First-principles data

formula; symmetry; system; functional; remark; result; experimental value
NiCo5NbTi; Pmm2, #25; -; PET-OMat-S (machine-learned potential); -; ΔH_f -0.24 eV/atom; -
AlB3N3P; Amm2; -; HSE06 hybrid DFT; -; density of states within about 0.2 eV of the Fermi energy 0.101 states/eV per atom; -
Ni2CoMn; Pmmm, #47; biaxially strained by +0.75% in the (001) plane; MACE-MPA-0 (machine-learned potential); -; "strain-induced change in total energy 1.538 meV atom⁻¹; mean in-plane normal stress in the tension-positive convention 2.861 GPa"; -
CMn2; C2/m, #12; ↑↑↓↓ spin order; WC; -; "density of states within about 0.4 eV of the Fermi energy 0.882 states/eV per atom; maximum site-projected spin moment 1.595 μB"; -
Ge5Si4C; Imm2, #44; at 10 GPa; GGA-PBEsol; -; calculated E_gap 0.00 eV; -
famatinite Cu3SbS4; -; +1.6% uniaxial deformation along [110], cell otherwise fixed; DFT-LDA; -; density of states within about 0.2 eV of the Fermi energy 0.194 states/eV per atom; -
Ag2AuSn; P3m1; -; GGA-PBEsol; -; ΔH_f 0.06 eV/atom; -
Ti4CoAg8Al3; P4/mmm; at 8 GPa; MACE-MPA-0 (machine-learned potential); doubtful: it relaxed to a cell whose proportions differ from the given one's by over 8%; volume per atom 15.6 Å³ per atom; -
trirutile-type Ta2MgO6; -; -; HSE06+BSE; -; "binding energy E_b of the lowest-energy direct exciton 0.448 eV; n_BSE(589 nm) 2.320"; refractive index 2.07 (in the basal plane, direct focusing in a polarizing microscope)
Au3La3AsP2H3; R3, #146; -; PET-MAD-S 1.6 (machine-learned potential); -; ΔH_f -0.89 eV/atom; -
LuBaP2O8; P-3m1, #164; -; r²SCAN+SOC; -; volume per atom 15.6 Å³ per atom; -
AuAgN2O6; P2, #3; at 4 GPa; GGA-PBEsol; -; "longest N–neighbour distance in the first coordination sphere 1.293 Å; ΔV/V -8.732 %"; -